Computed values

- tetragonal SiGe [P4_322, #95]: r²SCAN lattice constant a 5.547 Å, lattice constant c 5.547 Å, density 3.920 g/cm³, mean distance to the nearest neighbour 2.385 Å, shortest distance from Ge to its first shell of neighbours 2.401 Å, longest distance from Ge to its first shell of neighbours 2.438 Å
- CaAuSb [P63mc]: r²SCAN (remark: without LO-TO splitting) highest zone-center phonon 211 cm-1
- monoclinic YLaRb2O4 [P2/m, #10]: HSE volume 18 Å³/atom
- monoclinic Mg2Sr3BaAs4 [Cm, #8]: GGA-PBEsol volume 29 Å³/atom
- tetragonal magnesium boron nitride [P4/mmm, #123]: GGA-PBEsol shear modulus (Hill average) 51.08 GPa, Young's modulus (Hill average) 134.1 GPa, elastic constant C11 275.5 GPa, elastic constant C12 23.22 GPa, elastic constant C13 51.93 GPa
- NaCl-type hafnium monocarbide, +1% uniaxial strain along [110]: r²SCAN (remark: without LO-TO splitting) highest zone-center phonon 427 cm-1
- monoclinic AlGaS2Se [Cm, #8]: SG4 hole mass (harmonic mean over directions) 0.957 m_e, shear modulus (Hill average) 21.51 GPa, Young's modulus (Hill average) 52.58 GPa, Poisson's ratio (Hill average) 0.222, longitudinal speed of sound in a polycrystal 4.105 km/s
- trigonal Zr3HfSe6Te2 [P3m1, #156], +0.75% biaxial strain in the (0001) plane: r²SCAN+D3(BJ) lattice constant a 3.852 Å, lattice constant c 25.29 Å, density 6.036 g/cm³, mean distance to the nearest neighbour 2.724 Å, shortest distance from Te to its first shell of neighbours 2.882 Å, longest distance from Te to its first shell of neighbours 2.908 Å
- cinnabar-type CdTe [P3121], -0.5% uniaxial strain along [1-100]: GGA-PBEsol (remark: doubtful: the gap is so narrow that the bands may be crossed or inverted) calculated smallest direct gap 0.186 eV [expt.: unstrained CdTe (sphalerite, F-43m): band gap = 1.5 eV (at Γ)]
- tetragonal CdCaF4 [P4/mmm, #123]: AM05 energy of mixing from CaF2 and CdF2 in the Fm-3m structure -5.236 meV/atom
- tetragonal GaCd2AgSe4 [I-42m, #121]: r²SCAN density 5.556 g/cm³, mean distance to the nearest neighbour 2.509 Å, lattice constant a 6.082 Å, lattice constant c 11.61 Å, mean distance from Se to its 4 nearest neighbours 2.598 Å [expt.: GaCd2AgSe4 (orthorhombic wurtzite superstructure): density = 5.763 g/cm³ (calculated from lattice parameters)]
- tetragonal AgCs2Cl7 [I4/mmm, #139]: GGA-PBEsol (remark: doubtful) hole mass (harmonic mean over directions) 0.821 m_e
- Be2Cd2ZnTe5 [R3m]: r²SCAN formation energy -0.5 eV/atom
- Mo4Rh3Pt [Fmm2]: SevenNet-l3i5 (machine-learned potential) bulk modulus 258 GPa
- trigonal Sn3Hf2S10 [P-3m1, #164]: optPBE-vdW (remark: without LO-TO splitting) highest zone-center phonon 345 cm-1
- tetragonal Al3Ga2N5 [I4/mmm, #139], +3.6% shear strain between [110] and [001]: DFT-LDA calculated smallest direct gap 2.522 eV [expt.: Al3Ga2N5 (alloy, P63mc): band gap = 5.0 eV (film, 10 K, band-edge photoluminescence peak)]
- monoclinic ZnHgCdMgSe4 [Pm, #6]: HSE formation energy -0.8 eV/atom
- trigonal Na6OTe2 [P-3m1, #164]: GGA-PBEsol volume 23 Å³/atom
- trigonal IrCuK2H6 [P-3m1, #164], +1% biaxial strain in the (0001) plane: vdW-DF-cx energy relative to the unstrained cell 0.479 meV/atom, mean in-plane stress, positive in tension 0.556 GPa
- rhombohedral GaIn3P3Sb [R3m, #160], -3% uniaxial strain along [1-100]: r²SCAN lattice constant a 4.135 Å, lattice constant c 41.47 Å, density 5.001 g/cm³, mean distance to the nearest neighbour 2.504 Å, shortest distance from Sb to its first shell of neighbours 2.585 Å, longest distance from Sb to its first shell of neighbours 2.826 Å
- TiTa2VC3 [R3m]: BEEF-vdW density of states within about 0.2 eV of the Fermi level 0.653 states/eV per atom
- tetragonal Ni2Fe4TiHf5 [I4/mmm, #139]: AM05 (remark: doubtful: it includes the strain energy of another functional's geometry) formation energy -0.4 eV/atom
- orthorhombic Al3GaN3P [Amm2, #38]: HSE electron effective mass 0.27 m_e
- stannite SnHgCu2Te4, +0.75% shear strain between [110] and [001]: GGA-PBEsol energy relative to the unstrained cell 0.143 meV/atom, shear stress 0.207 GPa